Formula  Space group  Case  Functional  Remark  Result  observed
rhombohedral Ru4Ge3C  R3, no. 146  +0.5% uniaxial strain parallel to [0001]  PBE  -  energy difference ΔE with respect to the unstrained lattice 0.289 meV/atom; uniaxial normal stress (compression negative) 1.423 GPa  -
trigonal InAl2Sb3  P3m1, no. 156  +1.5% strain along [1-100], no Poisson relaxation  PBE0  -  calculated Eg (direct) 1.609 eV  -
monoclinic MnCoB8  P2/m, no. 10  -  vdW-DF-cx  -  magnetization M 0.06 Bohr magnetons per atom  -
trigonal Te  -  -  PBEsol+D4  without LO-TO splitting  highest optical phonon frequency at Γ 126 1/cm  highest zone-centre phonon = 141.2 cm⁻¹ (powder, Raman)
monoclinic Pb2SnTiS6  Pm, no. 6  -  r2SCAN  doubtful: it includes the strain energy of another functional's geometry  ΔE (vs. Pmm2 phase) -5.74 meV/atom  -
monoclinic MgZnO2  C2/m, no. 12  -  PBEsol  doubtful: it relaxed to a cell whose proportions differ from the given one's by over 8%  CBM effective mass 0.27 mₑ  -
AlB2-type TiB2  P6/mmm  -  revPBE  -  electronic density of states near the Fermi level (within about 0.2 eV) 0.125 states/eV per atom  -
trigonal Hf2MoCN2  P3m1, no. 156  -1% isotropic strain within the (0001) plane  revPBE  -  electronic density of states near the Fermi level (within about 0.2 eV) 0.344 states/eV per atom  -